Simulation summary

Formula, Space group, Case, Theory, ΔHf [eV/atom], lab value
delafossite copper scandium oxide, R-3m, -, HSE, -2.53, -
calcium nickel aluminum silicide (CaNi2Al4Si3), P-3m1, -, r²SCAN, -0.45, -
CeN, Fm-3m, -, r2SCAN+rVV10, -1.75, formation enthalpy -78.2 kcal/mol (298 K)
Ga1 Ge14 O32 V1, Cm, -, r2SCAN+rVV10, -1.94, -
BaCu2Ga intermetallic, R-3m, -, GGA-PBE, -0.23, -
Ti2CH2, P-3m1, -, r²SCAN, -0.84, -
full-Heusler Co2HfSn, -, -, r²SCAN, -0.39, -
silver tantalum selenide (Ag3TaSe4), P-43m, -, r2SCAN+rVV10, -0.43, -
indium gallium aluminum arsenide (InGa2AlAs4), Pmn2_1, -, r2SCAN+rVV10, -0.45, -
Ge2 Li2 Pt1 Si1, Cmcm, -, r²SCAN, -0.42, -
defect chalcopyrite mercury gallium selenide, -, -, optB86b-vdW, -0.47, -
ZrTeSe, C2/m, -, r2SCAN+rVV10, -1.23, -
Na4(O2)(OH)2, Cm, -, r²SCAN, -1.29, -
cesium zinc oxide (Cs6Zn2O5), Cm, -, r²SCAN, -1.37, -
lithium magnesium oxide (Li2MgO2), P-3m1, -, BEEF-vdW, -2.21, -
RaPdP, P21/c, -, GGA-PBEsol, -0.91, -
CaMgGa intermetallic, P-62m, -, r²SCAN, -0.40, -
rubidium yttrium oxide (RbYO2), P6_3/mmc, -, r²SCAN, -2.96, -
LaPt2Sn2 intermetallic, P4/nmm, -, r²SCAN, -0.98, -
Sc2SnC MAX phase, -, -, r²SCAN, -0.78, -
PdPb2 intermetallic, P-3m1, -, r²SCAN, -0.15, -
thorium zirconium iridium antimonide (ThZrIr2Sb2), I-42d, -, r2SCAN+D4, -1.03, -
Al1 B1 Ba1 O4, Cccm, -, r²SCAN, -3.10, -
Bi2 Br1 La1 O4, P4/mmm, -, r2SCAN+D4, -2.17, -
C2 La2 Te1, C2/m, -, r2SCAN+rVV10, -1.01, -
lead beryllium iodide (Pb6BeI14), R3, NSP calculation, rev-vdW-DF2, -0.58, -
cadmium chloride, C2/m, -, r2SCAN+D4, -1.41, "CdCl2 (R-3m): formation enthalpy -391 kJ/mol, or -1.35 eV/atom (298 K, thermochemical tables)"
S1 Se1 Ta1, P3m1, -, rev-vdW-DF2, -0.94, -
ordered Ta0.5Nb0.5C, R-3m, -, r²SCAN, -0.67, -
MnP-type IrSi, Pnma, -, r²SCAN, -0.73, formation enthalpy -128 kJ/mol (298 K)
MgTiW3N6, P1, -, r²SCAN, -1.04, -
zinc hexafluorotitanate, R-3, -, r2SCAN+rVV10, -3.31, -